Calculated properties

DFT (PBEsol) gives A15 Ta3Au [Pm-3n] (-2% biaxial strain parallel to (111)) a volume per atom of 17.1 Å3/atom. Experimentally, unstrained Ta3Au (Pm-3n) has a volume of 17.78 Å³/atom (diffraction). DFT (PBEsol) gives SiGe [P-6m2] a volume per atom of 21.4 Å3/atom. hybrid DFT (HSE06) predicts that Hf2Zr2Al3 [P6/mmm] (+1% biaxial strain in the (0001) plane) has a volume per atom of 19.6 Å3/atom. PET-OMAD-S (machine-learned potential) predicts that orthorhombic Ga2In2B2AsSb5 [Pmm2] (P = 4.5 GPa) has a volume per atom of 23.7 Å3/atom. DFT (LDA) gives rocksalt yttrium monoselenide [Fm-3m] (uniaxially strained by +0.8% along [001]) a volume per atom of 22.7 Å3/atom. When unstrained YSe (Fm-3m) is measured, the volume is 23.19 Å³/atom (diffraction). DFT (r2SCAN) gives tetragonal intermetallic Ru4Pd5 [I4/mmm] a volume per atom of 14.3 Å3/atom. rigid-ion Morse (force field) gives magnesium metasilicate post-perovskite [Cmcm] (uniaxially strained by +1.2% along [100]) a volume per atom of 8.7 Å3/atom. Experiment gives unstrained MgSiO3 (Pbca) a volume of 10.41 Å³/atom (diffraction). DFT (r2SCAN) gives TaNi2Mo8 [C2/m] a volume per atom of 15.0 Å3/atom. SCAN predicts that rhombohedral SrBi2NbO6 (strontium bismuth niobium oxide) [R3] has a volume per atom of 15.3 Å3/atom. HSE06+D3(BJ) predicts that monoclinic VReSe4 (vanadium rhenium selenide) [Cm] has a volume per atom of 18.7 Å3/atom. PET-OMat-S (machine-learned potential) predicts that tetragonal ordered LaAs0.8Sb0.2 [I4/mmm] (+0.75% biaxial strain parallel to (001)) has a volume per atom of 31.2 Å3/atom. DFT (PBEsol) gives monoclinic BaSCl [C2/m] a volume per atom of 28.2 Å3/atom.